MACE-MPA-0 (machine-learned potential) gives Sr3ZrTi2O9 [P-3m1] a volume of 13 Å³ per atom.

DFT-PBE gives Cs2FeMnS4 [Imm2] (remark: not the ground state) a volume of 30 Å³ per atom.

DFT (LDA) predicts that O9Pb3TiZr2 [Cmmm] (under 3 GPa) has a volume of 13 Å³ per atom.

DFT-PBE gives C2Ge2Si3Ta [Pm] a volume of 15 Å³ per atom.

DFT-PBEsol predicts that CoCuNi2 [R-3m] has a volume of 11 Å³ per atom.

DFT-PBEsol gives wurtzite indium phosphide a volume of 25 Å³ per atom. In the lab, InP (F-43m) shows a volume of 25.03 Å³/atom (diffraction).

PET-OMat-S (machine-learned potential) predicts that HfK2MoS6 [P4/mmm] (under 6 GPa) has a volume of 22 Å³ per atom.

Tersoff (force field) predicts that zinc-blende GaN [F-43m] (+1.5% uniaxial strain along [111]) has a volume of 11 Å³ per atom. When unstrained GaN (P63mc) is measured, the volume is 11.52 Å³/atom (diffraction).

DFT (LDA) gives Na2CdSnSe4 [C2/m] (-1.5% biaxial strain in the (010) plane) a volume of 23 Å³ per atom.

DFT-PBEsol gives ZrN [P63/mmc] (remark: doubtful) a volume of 14 Å³ per atom. Experimentally, ZrN (Fm-3m) has a volume of 11.99 Å³/atom (diffraction).

DFT-PBE predicts that CsCl-type HgLa [Pm-3m] has a volume of 30 Å³ per atom. In the lab, HgLa (Pm-3m) shows a volume of 28.85 Å³/atom (diffraction).

DFT (LDA) predicts that TiSn3S4Se4 [C2/m] has a volume of 23 Å³ per atom.

DFT-r2SCAN predicts that BN2Sc [P3m1] (under 4 GPa) has a volume of 10 Å³ per atom.

vdW-DF-C09 predicts that ClGaInSb [P3m1] (under 2 GPa) has a volume of 24 Å³ per atom.

DFT-PBEsol gives Pb2TiTaO6 [P4/mmm] a volume of 13 Å³ per atom.

DFT-PBEsol gives WC-type NbN [P-6m2] a volume of 11 Å³ per atom. Measurements on NbN (P-6m2) find a volume of 10.44 Å³/atom (diffraction).